SevenNet-l3i5 (machine-learned potential) gives Fe3 O6 Te1 (R3) (remark: without LO-TO splitting) a highest optical phonon frequency at Γ of 472 cm^-1.
PBE+D2 gives NaCl-type LiH ((111) in-plane biaxial strain of -3.6%, no out-of-plane cell relaxation) an energy difference ΔE with respect to the unstrained lattice of 10.54 meV/atom and a mean in-plane stress σ_∥ (positive = tensile) of -7.162 GPa.
mBJ gives Cu2 Ga1 O4 Y1 (P-3m1) an electron effective mass m* of 0.57 mₑ.
PBE0@PBE gives cinnabar-type HgSe (P3221) ((0001) in-plane biaxial strain of +1%, no out-of-plane cell relaxation) a calculated min. direct gap of 1.803 eV. In experiments on unstrained HgSe (F-43m), the band gap is 0.0 eV (zero-gap material).
MACE-MPA-0 (machine-learned potential) gives Fe2 Ni9 Pt1 (P4/mmm) ((100) biaxial strain, ε = +3%) an energy difference ΔE with respect to the unstrained lattice of 14.92 meV/atom and a mean in-plane stress σ_∥ (positive = tensile) of 6.400 GPa.
PBE predicts that Al3NPAs (P3m1) (-0.8% biaxial strain in the (0001) plane) has a calculated band gap of 0.0 eV.
PBE predicts that Li5 O5 Sb1 (C2/m) (under uniaxial strain of +3% in the [001] direction) has an energy difference ΔE with respect to the unstrained lattice of 4.599 meV/atom and an axial stress under uniaxial loading (tensile positive) of 4.585 GPa.
PBEsol predicts that C1 N3 Ta4 (R-3m) (at 2.5 gigapascals) has a unit cell dimension a of 3.105 Å, a lattice parameter c of 30.42 Å, a density ρ of 15.26 g/cm³, a mean nearest-neighbour (NN) spacing of 2.174 Å, a distance from nitrogen to the closest atom in its first coordination shell of 2.165 Å and a longest N bond length in the first coordination shell of 2.252 Å.
r²SCAN gives N2 Sc1 Y1 (P4/mmm) (remark: doubtful) a lowest q = 0 optical phonon frequency ν_opt (minus sign if imaginary) of -121.1 cm^-1.
HSE06@PBE gives Ga3 In5 S3 Se5 (Pm) ((001) biaxial strain, ε = +1%) a calculated band gap of 1.2 eV.
r²SCAN predicts that hexagonal La2O3 (P-3m1) has a volume of 16 Å³/atom. In experiments on La2O3 (Ia-3), the volume is 18.62 Å³/atom (diffraction).
SevenNet-0 (machine-learned potential) predicts that Al1 O6 Sc1 Y2 (P4/mmm) has a lowest q = 0 optical phonon frequency ν_opt (minus sign if imaginary) of -220.9 cm^-1.